Calculated properties

## H4VZr [R-3m, no. 166]
PBE results
ρ_calc: 5.166 g/cm^3
average nearest-neighbor distance: 1.889 angstrom
a-axis lattice constant: 3.192 angstrom
cell parameter along the c axis: 15.97 angstrom
average distance from the V site to its 8 nearest neighbors: 1.897 angstrom

## GeIr3Pd3Si2 [P-6, no. 174]
PBEsol results
ρ_calc: 13.25 g/cm^3
average nearest-neighbor distance: 2.442 angstrom
a-axis lattice constant: 6.344 angstrom
cell parameter along the c axis: 3.684 angstrom
average distance from the Ir site to its 4 nearest neighbors: 2.427 angstrom

## Al2B2N3Sb [P3m1, no. 156]
PBEsol results
ρ_calc: 4.483 g/cm^3
average nearest-neighbor distance: 1.737 angstrom
a-axis lattice constant: 3.119 angstrom
cell parameter along the c axis: 10.52 angstrom
average distance from the Sb site to its 3 nearest neighbors: 2.202 angstrom

## HfO6Pb2Sn [Pmm2, no. 25]
r²SCAN results
ρ_calc: 9.587 g/cm^3
average nearest-neighbor distance: 2.108 angstrom
a-axis lattice constant: 4.116 angstrom
lattice parameter b: 5.791 angstrom
cell parameter along the c axis: 5.869 angstrom
average distance from the Hf site to its 6 nearest neighbors: 2.071 angstrom

## Sc3AlN4 [P-43m], +0.75% uniaxial strain along [110]
r²SCAN results
ρ_calc: 3.355 g/cm^3
average nearest-neighbor distance: 2.003 angstrom
d_min(Sc–first shell): 2.100 angstrom
maximum distance from Sc to its first-shell neighbors: 2.107 angstrom
mean strain normal to the load axis: -0.264 %

## Hf3Nb2Se10 [I4/mmm, no. 139]
r²SCAN results
ρ_calc: 7.440 g/cm^3
average nearest-neighbor distance: 2.788 angstrom
a-axis lattice constant: 4.574 angstrom
cell parameter along the c axis: 32.24 angstrom
avg. 1NN shell distance (Se site): 3.032 angstrom

## LiCu [R-3m]
PBEsol results
ρ_calc: 4.773 g/cm^3
average nearest-neighbor distance: 2.567 angstrom
a-axis lattice constant: 2.567 angstrom
cell parameter along the c axis: 12.89 angstrom
average distance from the Cu site to its 12 nearest neighbors: 2.589 angstrom

## AsGa2P [R3m, no. 160]
PBEsol results
ρ_calc: 4.770 g/cm^3
average nearest-neighbor distance: 2.385 angstrom
a-axis lattice constant: 3.923 angstrom
cell parameter along the c axis: 38.44 angstrom
average distance from the Ga site to its 4 nearest neighbors: 2.403 angstrom

## Lu2Sc3N5 [Immm]
PBEsol results
ρ_calc: 7.733 g/cm^3
average nearest-neighbor distance: 2.261 angstrom
a-axis lattice constant: 3.225 angstrom
lattice parameter b: 4.578 angstrom
cell parameter along the c axis: 16.14 angstrom
average distance from the Lu site to its 6 nearest neighbors: 2.309 angstrom

## Li2O6SbTa [R3, no. 146]
PBE results
ρ_calc: 5.840 g/cm^3
average nearest-neighbor distance: 2.003 angstrom
a-axis lattice constant: 5.283 angstrom
cell parameter along the c axis: 14.56 angstrom
average distance from the Sb site to its 6 nearest neighbors: 2.022 angstrom

## B2 AlPd, -0.5% biaxial strain in the (110) plane
PBE results
ρ_calc: 7.650 g/cm^3
average nearest-neighbor distance: 2.651 angstrom
d_min(Al–first shell): 2.651 angstrom
maximum distance from Al to its first-shell neighbors: 2.668 angstrom
(110) out-of-plane strain: 0.454 %
experiment: unstrained AlPd (cubic, Pm-3m): density = 7.812 g/cm³ (phase stable above 1128 K, X-ray)

## Cr2TaW2 [I4/mmm, no. 139]
PBE results
ρ_calc: 14.60 g/cm^3
average nearest-neighbor distance: 2.651 angstrom
a-axis lattice constant: 3.085 angstrom
cell parameter along the c axis: 15.60 angstrom
average distance from the Cr site to its 8 nearest neighbors: 2.619 angstrom

## monoclinic HfO2
LDA results
ρ_calc: 10.56 g/cm^3
average nearest-neighbor distance: 2.054 angstrom
a-axis lattice constant: 5.037 angstrom
lattice parameter b: 5.128 angstrom
cell parameter along the c axis: 5.198 angstrom
lattice angle β of the conventional cell: 99.59 degrees
experiment: density = 10.3 g/cm³ (monoclinic, powder), a = 5.117, b = 5.175, c = 5.291 Å (on the paper's own axes)

## Be3CuO4 [Amm2, no. 38]
PBE results
ρ_calc: 3.792 g/cm^3
average nearest-neighbor distance: 1.668 angstrom
a-axis lattice constant: 2.753 angstrom
lattice parameter b: 6.713 angstrom
cell parameter along the c axis: 7.325 angstrom
average distance from the Cu site to its 4 nearest neighbors: 1.930 angstrom

## Ag4F5Li [R-3m, no. 166]
PBEsol results
ρ_calc: 7.117 g/cm^3
average nearest-neighbor distance: 2.321 angstrom
a-axis lattice constant: 2.989 angstrom
cell parameter along the c axis: 48.26 angstrom
average distance from the Ag site to its 6 nearest neighbors: 2.450 angstrom

## RbMgLaMoO6 [F-43m]
PBE results
ρ_calc: 5.698 g/cm^3
average nearest-neighbor distance: 2.124 angstrom
a-axis lattice constant: 8.009 angstrom
average distance from the Rb site to its 12 nearest neighbors: 2.832 angstrom

## C2Ge5Pb [P3m1, no. 156]
rev-vdW-DF2 results
ρ_calc: 6.863 g/cm^3
average nearest-neighbor distance: 2.254 angstrom
a-axis lattice constant: 3.310 angstrom
cell parameter along the c axis: 15.16 angstrom
avg. 1NN shell distance (Pb site): 2.989 angstrom

## AlB2N6Sc3 [Amm2, no. 38]
rev-vdW-DF2 results
ρ_calc: 3.257 g/cm^3
average nearest-neighbor distance: 1.800 angstrom
a-axis lattice constant: 4.553 angstrom
lattice parameter b: 3.103 angstrom
cell parameter along the c axis: 19.30 angstrom
average distance from the Sc site to its 3 nearest neighbors: 1.981 angstrom

## defect chalcopyrite Al2CdTe4
LDA results
ρ_calc: 5.206 g/cm^3
average nearest-neighbor distance: 2.644 angstrom
a-axis lattice constant: 6.068 angstrom
cell parameter along the c axis: 11.73 angstrom
average distance from the Al site to its 4 nearest neighbors: 2.623 angstrom
experiment: density = 5.1 g/cm³ (defect chalcopyrite (uncertain)), a = 6.011, c = 12.21 Å (defect chalcopyrite (uncertain), 298 K)

## L12 Al3Sc [Pm-3m, no. 221], +1.5% biaxial strain in the (001) plane
PBE results
ρ_calc: 2.954 g/cm^3
average nearest-neighbor distance: 2.914 angstrom
d_min(Sc–first shell): 2.914 angstrom
maximum distance from Sc to its first-shell neighbors: 2.947 angstrom
(001) out-of-plane strain: -0.745 %
experiment: unstrained Al3Sc (Pm-3m): density = 3.032 g/cm³ (X-ray density)

## Re4SSeTe6 [P3m1, no. 156]
rev-vdW-DF2 results
ρ_calc: 9.402 g/cm^3
average nearest-neighbor distance: 2.628 angstrom
a-axis lattice constant: 3.549 angstrom
cell parameter along the c axis: 26.25 angstrom
average distance from the Re site to its 6 nearest neighbors: 2.647 angstrom

## HfSe8Sn3 [Pm-3m, no. 221]
r²SCAN results
ρ_calc: 6.313 g/cm^3
average nearest-neighbor distance: 2.825 angstrom
a-axis lattice constant: 6.745 angstrom
average distance from the Sn site to its 8 nearest neighbors: 2.972 angstrom

## AlN5Sc4 [I4/m, no. 87]
PBEsol results
ρ_calc: 4.301 g/cm^3
average nearest-neighbor distance: 2.155 angstrom
a-axis lattice constant: 6.947 angstrom
cell parameter along the c axis: 4.429 angstrom
average distance from the Al site to its 6 nearest neighbors: 2.157 angstrom

## FeSe [P63/mmc, no. 194]
rev-vdW-DF2 results
ρ_calc: 7.347 g/cm^3
average nearest-neighbor distance: 2.492 angstrom
a-axis lattice constant: 3.766 angstrom
cell parameter along the c axis: 4.961 angstrom
shortest interatomic distance involving Fe: 2.480 angstrom
experiment: density = 6.7 g/cm³ (hexagonal, 298 K), a = 3.617, c = 5.88 Å (NiAs type)